DFT results

r²SCAN+U run on tetragonal MnFeF4 (space group I4_1md) finished: net spin moment = 0.00 μ_B/atom
HSEsol run on tetragonal Rb2AgAuCl6 (space group I4/mmm) finished: net spin moment = 0.00 μ_B/atom
r²SCAN+U run on monoclinic Cs2Co2O5 (space group C2/m) finished: ΔE_f = -1.17 eV/atom
r2SCAN run on orthorhombic K2Mn3P3 (space group Imm2) finished: atomic volume = 22.3 Å³/atom
PBEsol+DMFT at 600 K with a fixed double counting, paramagnetic run on Fe3PdN (space group Pm-3m), double counting: fixed, kelvin: 600 finished: DMFT spectral gap in the paramagnetic state = 0.0 eV, DMFT mass renormalization = 4.7, Sommerfeld coefficient γ per formula unit from DMFT = 120.6 mJ/(mol K²), largest long-time local moment (z component, paramagnetic DMFT) = 2.1 Bohr magnetons, maximum instantaneous local moment along a single axis (DMFT) = 2.55 Bohr magnetons
r2SCAN run on rhombohedral Zr6N7 (space group R3) finished: atomic volume = 11.9 Å³/atom
HSE06 run on tetragonal Ca(BH4)2 (space group P-4m2) finished: theoretical band gap = 5.49 eV
r2SCAN run on RbLiCu2S3 (space group Ama2) finished: atomic volume = 20.0 Å³/atom
r2SCAN run on monoclinic Li5CoN3 (space group C2/m) finished: largest site-resolved magnetic moment = 2.42 Bohr magnetons, magnetic polarization J = 0.00 T, magnetic energy difference ΔE = E_other − E_FM (lowest-energy other order) = -159 meV per magnetic atom
HSEsol run on RbKPdI6 (space group I-4) finished: atomic volume = 37.2 Å³/atom
r²SCAN+D4 run on orthorhombic IrPTe (space group Pmn2_1) finished: atomic volume = 19.1 Å³/atom
r²SCAN+rVV10 run on monoclinic TeS5 (space group C2) finished: mass per unit volume = 3.08 g/cm³, cohesive energy (E_coh) = 2.93 eV/atom
PBE run on Ca(IO3)2 (space group P21) finished: mass per unit volume = 3.83 g/cm³, cohesive energy (E_coh) = 3.61 eV/atom; vs measured: Ca(IO3)2 (monoclinic, P21/c): density = 4.519 g/cm³ (288 K)
r²SCAN+rVV10 run on tetragonal Th2NiC2 (space group I4/mmm) finished: mass per unit volume = 10.50 g/cm³, energy relative to competing phases = -58 meV/atom, cohesive energy (E_coh) = 7.08 eV/atom, electronic DOS g(E_F) = 0.27 per eV per atom
r2SCAN run on Fe6GaGe (space group P4/mmm) finished: largest site-resolved magnetic moment = 2.65 Bohr magnetons, magnetic polarization J = 1.78 T, unsigned degree of spin polarisation at E_F = 20 %, magnetic energy difference ΔE = E_other − E_FM (lowest-energy other order) = 119 meV per magnetic atom
PBE run on trigonal Tm2O2S (space group P-3m1) finished: atomic volume = 15.8 Å³/atom; vs measured: volume = 15.83 Å³/atom (diffraction)